Simulation summary

According to PBEsol, LuLaO₃ (P-6m2) has a hole conductivity effective mass (directional harmonic mean) of 1.743 m_e, a Hill-averaged shear modulus G_H of 39.30 GPa, a Young's modulus (Voigt–Reuss–Hill average) of 105.4 GPa, an elastic stiffness c11 of 144.0 GPa and an elastic stiffness c12 of 94.36 GPa.
At the PBEsol level, Ca₆La₃SrBa₂ (I4mm) (+3% equibiaxial strain in (110), other strain components zero) shows a min. optical phonon freq. at Γ (imag. as negative) of 32.31 cm⁻¹.
According to DD-RSH-CAM, PF₃ (Ama2) (under 1 GPa) has a calculated lowest direct bandgap of 10.93 eV.
At the PBEsol level, Cu₄YLa (F-43m) (remark: without LO-TO splitting) shows a highest optical phonon frequency at Γ of 189 cm⁻¹.
According to r²SCAN, Sc₃BC₃ (P4/mmm) has a ΔE_f of -0.74 eV per atom.
In the lab, CuO (C2/c) shows a volume of 10.11 Å³/atom (diffraction). According to LDA+U, CuO (P4₂/mmc) has a volume per atom of 10.4 Å3/atom.
According to r²SCAN, InY₃N (Pm-3m) has a resistivity ρ at 300 K of 24.9 μΩ cm.
According to PBEsol, CuRh₂W (I4/mmm) has a compression modulus of 287 GPa.
According to vdW-DF2, Sn₃CdO₄ (Amm2) ((001) biaxial strain, ε = +2%) has a volume per atom of 21.3 Å3/atom.
At the PET-OMAD-S (machine-learned potential) level, Ti2InAlC (P4/mmm) shows a ΔE_f of -0.40 eV per atom.
According to revTPSS, Fe₅Ge (P-3m1) has a net magnetization of 1.95 μB per atom.
According to HSE06, Ga5P2As3 (I-4m2) has a volume per atom of 21.9 Å3/atom.